{"formula": "AlSbO4", "sg": "P2/c", "case": "on the lattice of AlVO4", "xc": "HSE", "computed band-gap energy [eV]": 5.41}
{"formula": "TiNb2Ru", "sg": "F-43m", "case": "at 9 GPa", "xc": "HSE", "density of states within about 0.2 eV of the Fermi energy [states/eV per atom]": 0.810, "average electron speed at the Fermi level [10⁵ m/s]": 5.106}
{"formula": "wolframite-type GaO4Ta", "case": "-2.4% biaxial strain in the (001) plane", "xc": "HSE", "lowest optical phonon frequency at Γ (imaginary shown as negative) [cm⁻¹]": 119.1}
{"formula": "Ga2NSb", "sg": "Pmc2_1", "xc": "r²SCAN", "longest Sb–X distance (X = first-shell neighbor) [Å]": 2.685}
{"formula": "AuInSb2", "sg": "Cmmm", "xc": "HSE", "density of states within about 0.2 eV of the Fermi energy [states/eV per atom]": 0.477}
{"formula": "CoHfNiSc", "sg": "Amm2", "xc": "SevenNet-0 (machine-learned potential)", "V/N [Å³/atom]": 16.2}
{"formula": "RuPd5", "sg": "P-62m", "xc": "r²SCAN", "remark": "without LO-TO splitting", "highest Γ-point phonon frequency [cm⁻¹]": 220}
{"formula": "AuCa2Mg", "sg": "P4/mmm", "xc": "r²SCAN", "formation energy from the elements [eV atom⁻¹]": -0.38}
{"formula": "SrAuSb", "sg": "P-6m2", "xc": "GGA-PBEsol", "lowest optical phonon frequency at Γ (imaginary shown as negative) [cm⁻¹]": 22.64}
{"formula": "L12 Pd3Sn", "sg": "Pm-3m", "case": "+3% biaxial strain in the (110) plane", "xc": "MACE-MPA-0 (machine-learned potential)", "remark": "without LO-TO splitting", "highest Γ-point phonon frequency [cm⁻¹]": 186}
{"formula": "BrHHfTe", "sg": "R3m", "xc": "r2SCAN+D3(BJ)-ATM+SOC", "V/N [Å³/atom]": 21.0}
{"formula": "AlGaO6Y2", "sg": "P2_1/c", "xc": "DFT-LDA", "remark": "doubtful: it includes the strain energy of another functional's geometry", "E_mix (ref. YGaO3 and YAlO3, both Pnma) [meV atom⁻¹]": 4.669}
{"formula": "PtRhCuAl3", "sg": "Pmm2", "case": "on the lattice of PtAgCuAl3", "xc": "HISS", "computed band-gap energy [eV]": 0.00}
{"formula": "HfTiRu2", "sg": "Fm-3m", "case": "+2.4% biaxial strain in the (001) plane", "xc": "r²SCAN", "computed band-gap energy [eV]": 0.00}
{"formula": "B2SeSnV4", "sg": "P-6m2", "xc": "HSE", "remark": "doubtful: it includes the strain energy of another functional's geometry", "formation energy from the elements [eV atom⁻¹]": -0.49}
{"formula": "Ba2AgAu4Bi3", "sg": "P-4m2", "xc": "GGA-PBEsol", "formation energy from the elements [eV atom⁻¹]": -0.48}
{"formula": "STeW", "sg": "R3m", "case": "at 3 GPa", "xc": "HSE06+D3(BJ)", "computed direct band gap [eV]": 2.034}
{"formula": "AsCaLi", "sg": "P-6m2", "xc": "GGA-PBEsol", "formation energy from the elements [eV atom⁻¹]": -0.92}
{"formula": "CoMnNi10", "sg": "C2/m", "xc": "MEAM (force field)", "transverse elastic wave velocity in the polycrystal [km s⁻¹]": 3.119, "Debye temperature from elastic constants [K]": 465.6}
{"formula": "FrScSe2", "sg": "R-3m", "xc": "PET-MAD-S 1.6+D3(BJ) (machine-learned potential)", "C44 [GPa]": 21.57, "ν (Hill average)": 0.251, "longitudinal sound velocity v_l (polycrystalline) [km s⁻¹]": 3.526, "transverse elastic wave velocity in the polycrystal [km s⁻¹]": 2.034, "Debye temperature from elastic constants [K]": 216.8}
{"formula": "BaSrAlTaO6", "sg": "F-43m", "xc": "PET-OMat-S (machine-learned potential)", "V/N [Å³/atom]": 12.6}
{"formula": "Mg3O7Zn4", "sg": "R3m", "xc": "AM05", "computed band-gap energy [eV]": 1.31}
{"formula": "La2CdCuSi2", "sg": "P-6m2", "xc": "GGA-PBEsol", "C33 [GPa]": 81.72, "C44 [GPa]": 41.56, "orientationally averaged unscreened plasma frequency [eV]": 2.543, "basal-plane Drude plasma energy ħω_p [eV]": 2.736, "product of resistivity and electron mean free path, averaged over directions [10⁻¹⁶ Ω m²]": 18.80, "basal-plane ρλ [10⁻¹⁶ Ω m²]": 17.84}
{"formula": "In6PSb5", "sg": "C222", "case": "+2.25% shear strain between [100] and [010]", "xc": "Hartree-Fock", "energy relative to the unstrained structure [meV atom⁻¹]": 2.566, "τ_shear [GPa]": 1.016}
{"formula": "Hf3IrZr2", "sg": "R-3m", "case": "on the lattice of Zr2Ti3Ir", "xc": "rev-vdW-DF2", "density of states within about 0.2 eV of the Fermi energy [states/eV per atom]": 0.790}
{"formula": "Al5AsGaP5", "sg": "Cm", "case": "-2% biaxial strain in the (001) plane", "xc": "GGA-PBEsol", "energy relative to the unstrained structure [meV atom⁻¹]": 9.145, "half-trace of the in-plane stress tensor (compression negative) [GPa]": -3.566}
{"formula": "Cl6Cs2GaLi", "sg": "Fm-3m", "case": "at 1 GPa", "xc": "GGA-PBEsol", "remark": "without LO-TO splitting", "highest Γ-point phonon frequency [cm⁻¹]": 287}
{"formula": "hexagonal close-packed Lu", "case": "+2% biaxial strain in the (11-20) plane", "xc": "r²SCAN", "remark": "without LO-TO splitting", "highest Γ-point phonon frequency [cm⁻¹]": 119}
{"formula": "chalcopyrite BCuS2", "case": "+3% biaxial strain in the (110) plane", "xc": "HSE", "computed band-gap energy [eV]": 2.94, "lab value": "unstrained BCuS2 (I-42d): band gap 3.61 eV (powder, UV-Vis diffuse reflectance)"}
{"formula": "Ba2CdSb2", "sg": "Cmc2_1", "xc": "r²SCAN", "formation energy from the elements [eV atom⁻¹]": -1.08}
{"formula": "In3AlAs2Sb2", "sg": "Cmm2", "case": "-0.5% uniaxial strain along [010]", "xc": "HSE", "cell length a [Å]": 8.776, "unit-cell parameter b [Å]": 8.777, "c [Å]": 6.243, "theoretical density [g/cm³]": 5.282, "average nearest-neighbor distance [Å]": 2.612, "shortest As–neighbor distance in the first coordination shell [Å]": 2.518}
{"formula": "AlC2Nb2W", "sg": "P6_3mc", "xc": "MS2", "density of states within about 0.4 eV of the Fermi energy [states/eV per atom]": 0.396}